Computed values

MnTiF₆ (space group Fm3̄m), (001) surface, 11.9 Å thick / hybrid DFT (HSE06) / CBM depth below vacuum: 4.47 eV
EuAu2Ge2 (space group I4/mmm), (100) surface, 6.6 Å film / hybrid DFT (HSE06) / theoretical band-gap energy: 0.00 eV
SnPb6GeSe8 (space group Cm) / r2SCAN+rVV10 / formation enthalpy: -0.41 eV atom⁻¹
SiGeC₂ (space group Pmn2₁) / DFT-PBEsol / V/N: 11.6 Å^3/atom
MgZn2WN4 (space group I-42m), (100) surface, 11.7 Å film / DFT (r2SCAN) / theoretical E_g^dir: 0.637 eV
KAg3ZrSe4 (space group P-43m), Br substituting for Se, 1 in 16 / hybrid DFT (HSE06) (remark: doubtful: it includes the strain energy of another functional's geometry) / substitution energy: 1.35 eV
B2 IrAl (space group Pm3̄m), Zr_Ir, 1 in every 16 substituted / PET-OMat-S (machine-learned potential) / substitution energy: 2.75 eV
In₂Ga₂AlSb₅ (space group I4̄m2), (100) surface, 6.7 Å thick / HSE12s / theoretical E_g^dir: 0.751 eV
Zr₂Ta₂AlC₃ (space group P3m1), Ge_C (site 4 of 6), 1 in every 24 substituted / hybrid DFT (HSE06) / mean density of states in a window of roughly ±0.4 eV centred on E_F: 0.270 states/eV per atom
GaAl₄B₃P₈ (space group Cm), neutral Va_P (site 1 of 6), 32-atom supercell, referenced to the pure elements / MS2 (remark: doubtful: it includes the strain energy of another functional's geometry) / formation energy E_f: 2.43 eV
rutile IrO₂, (100) surface, 4.5 Å thick / DFT-PBEsol / theoretical band-gap energy: 0.00 eV; vs measured: bulk IrO2 (rutile, P42/mnm): band gap = 0 eV (metallic, no gap)
α′-Ga₂S₃ (space group Cc) / TASK / energy at which optical absorption first reaches 10 per micrometre: 4.372 eV / reflectivity at 589 nm: 15.70 % / optical constant n at 589 nm: 2.313 / imaginary refractive index (589 nm): 0.000 / optical constant n at 193 nm: 2.589 / imaginary refractive index (193 nm): 1.315
zircon-type ScVO4 (space group I41/amd) / MACE-MPA-0 (machine-learned potential) / V/N: 12.3 Å^3/atom; vs measured: volume = 11.79 Å³/atom (296 K, diffraction)
Co₄B₆O₁₃ (space group I4̄3m), Cu_Co, 1 in every 8 substituted / DFT (r2SCAN) (remark: not the ground state) / a-axis length: 7.461 angstrom / mean distance between the dopant and its 4 nearest neighbours: 2.009 angstrom / ΔV/V (per-atom volumes): -0.215 %
YCu₄ (space group I4/mmm), (001) surface, 8.9 Å thick / DFT (r2SCAN) / average nearest-neighbor distance: 2.449 angstrom / distance between the top and bottom atomic planes of the slab: 6.986 angstrom / shortest interatomic distance: 2.326 angstrom
MnRuNiAl (space group F4̄3m), Co_Ru, 1 in every 8 substituted / rVV10 / substitution energy: -0.13 eV